Computed values

1. Mg5S4Se in Imm2: SevenNet-0+D3(BJ) (machine-learned potential) bulk modulus K 55 GPa
2. Al3V in I4/mmm, No. 139, cell parameters taken from NbAl3: GGA-PBE electronic DOS in a window of about ±0.2 eV centered on the Fermi energy 0.224 states/eV per atom, average Fermi velocity 2.053 10⁵ m/s
3. vacancy-ordered double perovskite Cl6K2Ti: MS2 (remark: doubtful) average electron effective mass 2.35 mₑ
4. Ta5Nb3C8 in R-3m: MACE-MPA-0 (machine-learned potential) bulk modulus K 365 GPa
5. LaSe6Ti2Y in Fm-3m, No. 225: GGA-PBEsol electronic DOS in a window of about ±0.2 eV centered on the Fermi energy 0.502 states/eV per atom
6. SnMgSiGeN4 in Cm, +1% biaxial strain in the (001) plane: DFT-LDA computed Eg 0.96 eV
7. ordered SrHf0.5Zr0.5O3 in P4mm, No. 99: r2SCAN meta-GGA (remark: doubtful: the result may have an error that comes from the set-up or the analysis) average electron effective mass 0.63 mₑ
8. CdCoO4V in Pmmn, No. 59: r2SCAN meta-GGA computed k-mesh bandgap (can be wider than the actual bandgap, values under 0.1 eV given as 0) 0.61 eV
9. ordered InP0.2As0.8 in R3m, No. 160, +3.38% shear deformation between [11-20] and [1-100]: PBE+D4 strain-induced change in total energy 2.867 meV per atom, shear stress τ 0.986 GPa
10. t-Te, ε_biax = -2.25% in the (0001) plane, all other strains zero: PBE+D3(BJ) (remark: without LO-TO splitting) highest Γ-point phonon frequency 129 cm^-1; vs measured: unstrained Te (crystalline tellurium, P3121): highest zone-centre phonon = 142 cm⁻¹ (Raman scattering)
11. Cs2CaV4O12 in P4/mmm: PBE+U directionally averaged hole effective mass (harmonic mean) 2.604 mₑ
12. P-AlCTi3, at a pressure of 4 GPa: SevenNet-0 (machine-learned potential) average volume per atom 14.1 Å³ per atom
13. AlO4ScZn in R3m, No. 160, (0001) in-plane biaxial strain of -3%: vdW-DF-cx (remark: doubtful) directionally averaged hole effective mass (harmonic mean) 1.957 mₑ
14. ordered In0.5Al0.5N in Pna2_1, No. 33, [010] axis strained uniaxially by +1%: r2SCAN meta-GGA length of lattice vector a 5.694 Å, unit-cell parameter b 6.713 Å, cell length c 5.350 Å, mass density 5.516 g cm⁻³, ⟨dNN⟩ 1.957 Å, min. N–1NN distance 1.886 Å
15. CoPt2Si6 in P-3m1: WC computed Eg 0.00 eV
16. HfSnO4 in P-4m2: GGA-PBE average volume per atom 11.6 Å³ per atom